Task: estimate the SCAN result for SnGeBi2Te5 in P1, no. 1 (ordered P1 structure with 44% unlike-atom pairs) (remark: doubtful: it includes the strain energy of another functional's geometry).
Answer: energy per atom referenced to the Cm atomic arrangement 1.828 meV per atom

Q: What does GGA-PBEsol give for the magnesium zinc oxide MgZn3O4 in I-42m, no. 121 (+3% (001) biaxial strain)?
A: The strain energy is 5.395 meV per atom and the mean biaxial stress (tension positive) is 2.479 GPa.

Task: estimate the RPBE+D3 result for SiC (carborundum) in P-6m2, no. 187.
Answer: average volume per atom 9.1 Å³/atom
Experimentally, SiC (R3m) has a volume of 10.34 Å³/atom (diffraction).

Task: estimate the GGA-PBEsol result for Mn3Se2Te in P3m1.
Answer: density 5.483 g/cm^3, mean distance to the closest neighbouring atom 2.436 Å, a 3.931 Å, lattice parameter c 20.38 Å and mean first-shell distance ⟨R⟩ for the Mn site 2.491 Å

Q: What does SevenNet-0 (machine-learned potential) give for a two-dimensional structure of InSe (indium(II) selenide)?
A: The average two-dimensional elastic modulus E_2D is 33.42 N/m.

Task: estimate the HSE result for K2Au2I3F3 in Fmm2.
Answer: calculated smallest valence-to-conduction band gap at the same k-point 1.095 eV

Task: estimate the GFN1-xTB (tight binding) result for HfTi3O8 in Cmmm (+0.75% uniaxial strain along [010]).
Answer: calculated band gap 1.48 eV

Q: What does GGA-PBE give for HfZrS3O in Imma, no. 74 (ordered Imm2 structure with 36% unlike-atom pairs)?
A: The E_form is -1.87 eV atom⁻¹.

Q: What does PET-OMat-S (machine-learned potential) give for the indium gallium aluminum antimonide InGaAlSb3 in P3m1, no. 156?
A: The average volume per atom is 32.2 Å³/atom.

Q: What does PET-OMat-S (machine-learned potential) give for the hafnium zirconium oxide HfZr3O8 in P-4m2, no. 115 (+2.4% uniaxial strain parallel to [110])?
A: The average volume per atom is 11.6 Å³/atom.

Task: estimate the r²SCAN result for the indium aluminum nitride In3AlN4 in Pm, no. 6 (+0.75% (100) biaxial strain).
Answer: maximum distance from N to its first-shell neighbors 2.239 Å and ε_⊥ (normal to the (100) plane) -0.530 %

Q: What does GGA-PBE give for YInSc2Al2N6 in C2, no. 5 (uniaxially strained by +1.6% along [010], zero transverse strain)?
A: The mean distance to the closest neighbouring atom is 2.150 Å, the d_min(In–first shell) is 2.259 Å and the maximum distance from In to its first-shell neighbors is 2.419 Å.

Task: estimate the HSE result for the tin silicide SnSi3 in Pmn2_1, no. 31 (+1.8% [010]/[100] shear strain).
Answer: calculated smallest valence-to-conduction band gap at the same k-point 0.811 eV

Task: estimate the MACE-MPA-0 (machine-learned potential) result for the tungsten hafnium silicide WHfSi2 in Pmc2_1, no. 26 (remark: doubtful: it relaxed to a cell whose proportions differ from the given one's by over 8%).
Answer: wavenumber of the lowest-lying optical phonon at the Brillouin zone centre (negative if imaginary) 47.61 cm⁻¹

Q: What does CHGNet 0.3.0 (machine-learned potential) give for CdZn3Te4 in P3m1 (-1.2% biaxial strain in the (0001) plane)?
A: The average volume per atom is 30.8 Å³/atom.

Task: estimate the r²SCAN result for Y2Sc2InGa2N7 in Imm2, no. 44 (+1% (010) biaxial strain).
Answer: a 3.240 Å, b-axis lattice constant 4.656 Å, lattice parameter c 22.55 Å, density 6.053 g/cm^3, mean distance to the closest neighbouring atom 2.223 Å and d_min(In–first shell) 2.270 Å